First-principles data

Calculations on MoO(OH) (space group Pmn21) with r²SCAN+U yield a mean atomic volume of 9.5 Å³/atom. With r2SCAN meta-GGA, we obtain for TiGeO4 (space group Cmmm) (temperature: 300, grain: 20) a κL along the highest-κ direction at 300 K (r2SCAN, BTE) of 28.75 W/m·K, an average lattice thermal conductivity κL at 300 K without isotope scattering (Boltzmann transport equation, r2SCAN) of 20.03 W/m·K, a τ_4ph⁻¹/τ_tot⁻¹ for heat-carrying modes (r2SCAN-BTE, T = 300 K) of 6.6 %, a phonon mean-free-path at a normalised accumulated thermal conductivity of 0.5 at 300 K (Peierls–Boltzmann equation, r²SCAN) of 26.8 nm, a BTE-calculated LTC along the a axis at 300 K using r2SCAN of 13.84 W/m·K and a lattice thermal cond. κ_latt ∥ b (T = 300 K, r2SCAN, Boltzmann eq.) of 16.58 W/m·K. With Boltzmann equation in r²SCAN+rVV10, we obtain for Bi2Se2S (space group Pnma) a relative coherence contribution to the lattice thermal conductivity at 300 K (BTE, r2SCAN) of 16.41 %, a ⟨Γ/ω⟩ (phonon BTE, r2SCAN, 300 K) of 3.87 % and a BTE-calculated mean phonon thermal conductivity κph at 300 K using the r²SCAN functional of 0.98 W/m·K. Calculations on SrSmNiO4 (space group I4mm) with r2SCAN meta-GGA (remark: 4f moments left out; the magnetic order is undecided) yield a min(E_non-FM) − EFM of -4 meV per magnetic atom. Calculations on Lu3NbOs4 (space group Im-3m) with r²SCAN+rVV10 yield a mass density of 16.48 g/cm³, a formation energy with respect to competing phases of 106 meV atom⁻¹, an atomisation energy per atom of 7.14 eV/atom and a density of states at the Fermi energy of 0.54 per eV per atom. With DFT (PBEsol), we obtain for Ir4BeSi2 (space group Pnma) a magnetic moment of 0.00 μB per atom. With r²SCAN+rVV10, we obtain for Hf(CN2)2 (space group P21/c) a heat of formation of -0.59 eV/atom. Calculations on MgInAlS4 (space group Imma) (bands: hse06, direction: fastest, kelvin: 300, field: 100, length: 50) with ensemble Monte Carlo (on r²SCAN's valleys corrected by HSE06) yield an electron ⟨v⟩ over the first 50 nm travelled at F = 100 kV/cm of 1.28 10⁷ cm/s and a μe along the field (Monte Carlo) of 240 cm²/Vs. With r2SCAN meta-GGA, we obtain for SiC (space group P42/mnm) a magnetic moment of 0.00 μB per atom. With Boltzmann transport with scattering in proportion to the density of states (r²SCAN's bands fitted to HSE06's, with spin-orbit coupling), we obtain for Sr3Bi2O (space group Pbam) (temperature: 300, bands: hse06, doping: 20) a Seebeck coefficient at 300 K and an electron concentration of 10²⁰ cm⁻³ with a scattering rate proportional to the density of states of -135 μV/K and a p-type Seebeck coefficient S (10²⁰ cm⁻³, 300 K, DOS-proportional scattering) of 10 μV/K. With r2SCAN meta-GGA, we obtain for LaGa2N3 (space group Cmc21) a G-modulus of 61 GPa and a Young modulus of 160 GPa. With r²SCAN+rVV10, we obtain for the ZnGe4Te5 (01-14) surface (space group P3m1) a surface energy of 0.40 J m⁻². Calculations on BiAsO3 (space group P21/c) with G0W0 with spin-orbit coupling yield a calculated bandgap energy of 4.30 eV. Calculations on spinel MnIn2O4 with r2SCAN meta-GGA yield a heat of formation of -1.86 eV/atom. As measured, Sr3BiN (Pm-3m) has an optical gap of 0.89 eV (at an unstated temperature, by diffuse reflectance, on a powder). Calculations on Sr3BiN (space group Pm-3m) with HSE06 hybrid DFT yield a calculated bandgap energy of 0.94 eV. Calculations on CuInSeS (space group Pmm2) (temperature: 300) with HSE06 hybrid DFT yield a κL along the highest-κL direction (BTE, HSE06, 300 K) of 8.95 W/m·K, a direction-averaged LTC in the isotopically pure limit at 300 K (phonon BTE at the HSE06 level) of 8.08 W/m·K, a 4-phonon to total scattering rate ratio τ_4ph⁻¹/τ_tot⁻¹ for heat-carrying modes at 300 K (HSE06) of 22 %, a Λ at κ_cum/κL = 0.5 (HSE06 phonon BTE, 300 K) of 304.9 nm, an a-axis lattice thermal conductivity at 300 K (BTE, HSE06) of 8.45 W/m·K and a lattice thermal conductivity κb at 300 K from HSE06 BTE calculations of 8.95 W/m·K. Calculations on LuSc5Au6Sb8 (space group P1) with r²SCAN+rVV10 yield a magnetic moment of 0.00 μB per atom. Calculations on Cs3Sc(PO4)2 (space group P-3m1) with r2SCAN meta-GGA yield a heat of formation of -2.74 eV/atom. Calculations on Sc2Pt3Zn14 (space group R-3m) (non-spin-polarized) with r2SCAN meta-GGA yield a mass density of 9.05 g/cm³, an atomisation energy per atom of 2.83 eV/atom and a density of states at the Fermi energy of 0.391 per eV per atom. With r2SCAN meta-GGA, we obtain for BaSrAg4 (space group P6/mmm) a mass density of 6.46 g/cm³, a formation energy with respect to competing phases of 5 meV atom⁻¹, an atomisation energy per atom of 2.83 eV/atom and a density of states at the Fermi energy of 0.36 per eV per atom. As measured, V2O5 (Pmmn) has a thermal conductivity of 4.4 W/(m K) (298 K). Calculations on ζ-V2O5 (space group C2/m) (temperature: 300) with r2SCAN meta-GGA yield a r2SCAN BTE lattice thermal conductivity along c at 300 K of 4.11 W/m·K. With r²SCAN+rVV10, we obtain for the In3GaS4 (01-18) surface (space group R3m) (remark: perhaps lowered by a distortion) a surface energy of 0.50 J m⁻². Calculations on Hf3WN6 (space group Ia-3) with r2SCAN meta-GGA yield a heat of formation of -1.44 eV/atom. Calculations on CdBe3Te4 (space group I-42m) with r2SCAN meta-GGA yield a G-modulus of 31 GPa and a Young modulus of 78 GPa. Calculations on CaHf3Pt3CuSn3Sb (space group R3m) (temperature: 300) with HSE06 hybrid DFT yield a κL along the highest-κL direction (BTE, HSE06, 300 K) of 8.07 W/m·K, a direction-averaged LTC in the isotopically pure limit at 300 K (phonon BTE at the HSE06 level) of 6.37 W/m·K, a four-phonon scattering fraction for heat-carrying phonons at 300 K (BTE, HSE06) of 4.5 %, a Λ at κ_cum/κL = 0.5 (HSE06 phonon BTE, 300 K) of 34.6 nm, an a-axis lattice thermal conductivity at 300 K (BTE, HSE06) of 8.07 W/m·K and a lattice thermal conductivity κb at 300 K from HSE06 BTE calculations of 8.07 W/m·K. With MPB, on r²SCAN with the gap of HSE06, we obtain for B5PS (space group P63mc) a lower wavelength bound of a waveguide's anomalous-dispersion regime of 601 nm. Calculations on NbTeI3 (space group P2/c) (temperature: 300) with derived from AMSET without the carriers' screening of phonons (r²SCAN's bands fitted to HSE06's, with spin-orbit coupling), and from the phonons' Boltzmann equation (r²SCAN+rVV10) yield a maximum n-type thermoelectric figure of merit at 600 K (κL scaled from 300 K) of 0.38. Calculations on Ni3PdZn4 (space group I4/mmm) with r2SCAN meta-GGA yield a mass density of 9.23 g/cm³, a formation energy with respect to competing phases of 34 meV atom⁻¹, an atomisation energy per atom of 3.30 eV/atom and a density of states at the Fermi energy of 0.25 per eV per atom. Calculations on MgPd2Ag (space group I4/mmm) with r2SCAN meta-GGA yield a heat of formation of -0.44 eV/atom. Calculations on PdCu6Zn (space group Fm-3m) (spin-orbit: if heavy) with r2SCAN meta-GGA yield a r2SCAN electron-phonon resistivity at 300 K in the lowest-resistivity direction, including any SOC correction of 5.43 μΩ·cm, a r2SCAN electrical resistivity anisotropy ratio (max/min, including any SOC correction) of 1.00, a phonon-limited resistivity at 77 K from the Ziman formula (r2SCAN, including any spin-orbit correction) of 0.87 μΩ·cm, a relative increase in electron-phonon resistivity with temperature at 300 K in r²SCAN (spin-orbit correction included, if any) of 0.360 % per K, an electron Drude lifetime τD at T = 300 K from r2SCAN, with spin–orbit correction if any of 26.6 fs and an unscreened plasma frequency (r2SCAN, spin-orbit corrected where applicable) of 5.83 eV. Calculations on Ge5Si (space group Pbam) with r2SCAN meta-GGA yield a heat of formation of 0.04 eV/atom. With r2SCAN meta-GGA, we obtain for Be2MoO4 (space group Pnma) a G-modulus of 53 GPa and a Young modulus of 134 GPa.